crystal & symmetry & system & experiment & functional & remark & top zone-centre optical mode [cm-1] \\
\hline
Zn3HgSTe3 & P3m1 & - & - & Stillinger-Weber (force field) & without LO-TO splitting & 398 \\
orthorhombic IrNiGeSi & #31 & - & - & PET-OMat-S (machine-learned potential) & without LO-TO splitting & 428 \\
hexagonal Zr$_{3}$W$_{2}$Si$_{3}$ & #193 & - & - & PET-OMat-S (machine-learned potential) & without LO-TO splitting & 381 \\
MgSnN2 & R3m & +2% uniaxial strain along [0001] & - & PBE & without LO-TO splitting & 637 \\
TaTiW2 & Pmmm & - & - & PET-MAD-S 1.6 (machine-learned potential) & without LO-TO splitting & 259 \\
orthorhombic FeCoNi$_{2}$ & #25 & - & - & MEAM (force field) & without LO-TO splitting & 304 \\
tetragonal Ni$_{2}$PtPd & #123 & - & - & MACE-MPA-0 (machine-learned potential) & without LO-TO splitting & 223 \\
hexagonal ordered GaSe$_{0.5}$S$_{0.5}$ & #187 & - & GaSe0.5S0.5 (alloy, layered hexagonal, P63/mmc): highest zone-centre phonon = 340 cm⁻¹ (Raman spectroscopy) & PBE+D3(BJ) & without LO-TO splitting & 350 \\
tetragonal ordered Ta$_{0.5}$Nb$_{0.5}$Ga$_{3}$ & #123 & - & - & PET-OMat-S (machine-learned potential) & without LO-TO splitting & 239 \\
rhombohedral NaLiTaNbO$_{6}$ & #146 & - & - & SevenNet-l3i5+D3(BJ) (machine-learned potential) & without LO-TO splitting & 767 \\
hexagonal close-packed Sn & - & at 4.5 GPa & Sn (beta-Sn, body-centred tetragonal, I41/amd) at ambient pressure: highest zone-centre phonon = 125.1 cm⁻¹ (300 K, Raman scattering) & PBE & without LO-TO splitting & 122 \\
rhombohedral ordered Hf$_{0.5}$Zr$_{0.5}$C & #166 & -1% biaxial strain in the (0001) plane & - & PET-MAD-S 1.6 (machine-learned potential) & without LO-TO splitting & 678 \\